DFT results

Crystal; Space group; Case; Theory; Remark; Calculated Eg [eV]; experiment
Pb2SSe; R-3m; -; DFT-LDA; -; 0.38; PbS0.5Se0.5 (alloy, Fm-3m): band gap 0.33 eV (300 K)
cubic Cs₂LiIrC₆N₆; Fm3̄m; +3.6% (001) biaxial strain; DFT-LDA; -; 4.98; -
Ni2GeO4; Fd-3m; spins ferromagnetic; PBE0; -; 4.33; -
infinite-layer CaFeO₂; P4/mmm; -; WC; -; 0.00; -
orthorhombic Cs₂TaNbO₆; Pmm2; -3.6% (001) biaxial strain, out-of-plane dimension fixed; HSE06@PBE; -; 3.95; -
CdZnS2; P-4m2; on the lattice of CdZnSe2; HSE06@PBE; -; 2.02; -
monoclinic HfWZr₂Si₄; Pm; with the lattice vectors of HfWTi₂Si₄; GGA-PBEsol; -; 0.00; -
2H-CuInO₂; -; -; HSE; -; 1.70; -
tetragonal RuCoNi₂Si₈; P4mm; -4.5% (100) biaxial strain, out-of-plane dimension fixed; GGA-PBEsol; -; 0.00; -
cubic Cd₂Ge; Fm3̄m; -; WC; -; 0.00; -
LiBS2; P3m1; -; DFT-LDA; doubtful: the k-points may have missed a band edge, or a crossing of bands; 0.71; -
zinc-blende AlP; F-43m; +1.6% biaxial strain in the (001) plane, other dimensions held; HSE; -; 2.31; unstrained AlP (F-43m): band gap 2.45 eV (300 K, indirect)
C-type Y₂O₃; -; -3% (001) biaxial strain; HSE06@PBE; -; 5.84; unstrained Y2O3 (Ia-3): band gap 5.6 eV (approximate value)
monoclinic In₅AlAs₆; Cm; +3% [100] uniaxial strain; r²SCAN; -; 0.25; -
monoclinic Zn₂GaAl₃O₈; Cm; -; HSE06@PBE; -; 4.07; -
trigonal Zr₁₀SiAsSb₆; P3̄1m; -1% [0001] uniaxial strain; GGA-PBE; -; 0.00; -
orthorhombic Al₂SnO₅; Pnma; -; GGA-PBEsol; -; 2.53; -
Ba2ZrTiO6; Fm-3m; -; HSE; -; 3.91; Ba2ZrTiO6 (alloy, Pm-3m): band gap 3.3 eV (diffuse reflectance)
InGa3Sb3As; Cm; -; GGA-PBE; -; 0.00; -
LuTlPI; R3m; -; PBE+D3; -; 1.59; -
Ge4SSe2Te; Pm; +0.75% biaxial strain in the (001) plane; HSE; -; 1.21; -
monoclinic Mn₅S₈; C2/m; -; GGA-PBEsol; -; 0.00; -
Nb3VC3Si; P3m1; -; r2SCAN+rVV10; -; 0.00; -
tetragonal GdVO₄; I4₁/amd; +2% (001) biaxial strain, out-of-plane dimension fixed; GGA-PBE; -; 2.86; -
tetragonal LuFe₂Pb₂; I4/mmm; -; MS2; -; 0.00; -
trigonal CoCu; P3m1; -0.5% (0001) biaxial strain; AM05; -; 0.00; -
monoclinic NbWO₄; P2₁/c; sheared by +3% between the [010] and [001] axes; GGA-PBE; -; 0.00; -
tetragonal W₂N; P4₂/mnm; with the lattice vectors of Ti₂N; GGA-PBEsol; -; 0.00; -
Nb4CN3; Cmmm; +1.5% shear strain between [001] and [100]; LAK; -; 0.00; -
rhombohedral TaVMoC₂; R3m; -; r²SCAN; -; 0.00; -
tetragonal Au₂BC₂; I4/mmm; -; GGA-PBE; -; 0.00; -
tetragonal SrC₂; -; -; GW (G₀W₀@PBE); -; 3.59; -